We ran DFT (LDA) on NbRuP [F-43m] (remark: without LO-TO splitting) and found that its top zone-centre optical mode is 292 cm^-1.
When ScZnNiIn [F-43m] is calculated with DFT-r2SCAN (remark: without LO-TO splitting), the top zone-centre optical mode is 241 cm^-1.
We ran MACE-MPA-0 (machine-learned potential) on In2CuO4 [I4/mmm] (remark: without LO-TO splitting) and found that its top zone-centre optical mode is 734 cm^-1.
When Cs2CaCdBi2 [P-4m2] is calculated with DFT-r2SCAN (remark: without LO-TO splitting), the top zone-centre optical mode is 180 cm^-1.
When Cs2HSeI [P21/m] is calculated with DFT-PBEsol (remark: without LO-TO splitting), the top zone-centre optical mode is 2292 cm^-1.
When Rb2Mg2SbBi [P4mm] is calculated with DFT-r2SCAN (remark: without LO-TO splitting), the top zone-centre optical mode is 254 cm^-1.
When MgSbO3 [R-3] is calculated with SevenNet-0 (machine-learned potential) (remark: without LO-TO splitting), the top zone-centre optical mode is 614 cm^-1.
We ran DFT-r2SCAN on ordered Sn0.5Ge0.5As [I-42d] (remark: doubtful: it relaxed to a cell whose proportions differ from the given one's by over 8%; without LO-TO splitting) and found that its top zone-centre optical mode is 251 cm^-1.
When LaNi2Si [Pmmn] is calculated with HSE12 (remark: without LO-TO splitting), the top zone-centre optical mode is 346 cm^-1.
When Sc2NiIn [P4/mmm] is calculated with MACE-MPA-0 (machine-learned potential) (remark: without LO-TO splitting), the top zone-centre optical mode is 207 cm^-1.
We ran MACE-MPA-0 (machine-learned potential) on Zr4Cd [I4/mmm] (remark: without LO-TO splitting) and found that its top zone-centre optical mode is 154 cm^-1.
When BaSrPdAg [Amm2] (-1% (001) biaxial strain) is calculated with DFT-HSE06 (remark: without LO-TO splitting), the top zone-centre optical mode is 119 cm^-1.
We ran DFT-r2SCAN on rhombohedral BaTiO3 (+2% (10-10) biaxial strain) (remark: without LO-TO splitting) and found that its top zone-centre optical mode is 556 cm^-1. When unstrained BaTiO3 (R3m) is measured, the highest zone-centre phonon is 522 cm⁻¹ (single crystal, Raman scattering).
When TiRh2Al3 [P4/mmm] (+1.5% (001) biaxial strain) is calculated with DFT-PBEsol (remark: without LO-TO splitting), the top zone-centre optical mode is 398 cm^-1.
We ran DFT-PBEsol on Ru3Al2Sn [P-3m1] (keeping the Fe3Al2Sn lattice) (remark: without LO-TO splitting) and found that its top zone-centre optical mode is 382 cm^-1.
When ordered Mg0.2Zn0.8S0.6Se0.4 [R3m] (under uniaxial strain of +3.6% in the [1-100] direction, other dimensions fixed) is calculated with DFT-PBEsol (remark: without LO-TO splitting), the top zone-centre optical mode is 363 cm^-1.
We ran DFT-r2SCAN on TiCu2 [P6/mmm] (remark: without LO-TO splitting) and found that its top zone-centre optical mode is 244 cm^-1.
When ordered Y3Al0.5Ga0.5N [Fm-3m] is calculated with DFT-HSE06 (remark: without LO-TO splitting), the top zone-centre optical mode is 440 cm^-1.
When K3Ta2PO9 [P-3m1] is calculated with DFT-PBEsol (remark: without LO-TO splitting), the top zone-centre optical mode is 904 cm^-1.
When NaCl-type InSe (+0.75% (001) biaxial strain) is calculated with PET-OMAD-S (machine-learned potential) (remark: without LO-TO splitting), the top zone-centre optical mode is 109 cm^-1. When unstrained InSe (γ (3R), R3m) is measured, the highest zone-centre phonon is 225 cm⁻¹ (single crystal, A1 nonpolar mode, Raman scattering).
We ran HSE12s on TiPtAg [I4mm] (remark: without LO-TO splitting) and found that its top zone-centre optical mode is 248 cm^-1.
When MgPb5 [P-62m] is calculated with DFT-HSE06 (remark: without LO-TO splitting), the top zone-centre optical mode is 115 cm^-1.
We ran MACE-MPA-0 (machine-learned potential) on Co2AlSi [Fm-3m] (+0.8% biaxial strain in the (110) plane) (remark: without LO-TO splitting) and found that its top zone-centre optical mode is 359 cm^-1.
When K2Al2P2S [C2/m] is calculated with DFT-r2SCAN (remark: without LO-TO splitting), the top zone-centre optical mode is 450 cm^-1.
When ScZrAl4 [F-43m] is calculated with PET-OMat-S (machine-learned potential) (remark: without LO-TO splitting), the top zone-centre optical mode is 475 cm^-1.
We ran DFT-PBEsol on ordered Mg0.5Cd0.5O [R3m] (remark: without LO-TO splitting) and found that its top zone-centre optical mode is 551 cm^-1.
When MgCd3S4 [P-43m] is calculated with DFT-PBEsol (remark: without LO-TO splitting), the top zone-centre optical mode is 331 cm^-1.
We ran PET-OMAD-S (machine-learned potential) on Ca2MgPd2 [Immm] (remark: without LO-TO splitting) and found that its top zone-centre optical mode is 287 cm^-1.
We ran DFT-PBEsol on Hf2ZnN [R-3m] (remark: without LO-TO splitting) and found that its top zone-centre optical mode is 545 cm^-1.
When Zr3S4Te2 [P3m1] is calculated with r2SCAN+D3(BJ) (remark: without LO-TO splitting), the top zone-centre optical mode is 328 cm^-1.
We ran Stillinger-Weber (force field) on ordered ZnS0.8Te0.2 [R3m] (P = 4.5 GPa) (remark: without LO-TO splitting) and found that its top zone-centre optical mode is 478 cm^-1.
We ran HSE03 on CdTlAs3O6 [R3] (remark: without LO-TO splitting) and found that its top zone-centre optical mode is 831 cm^-1.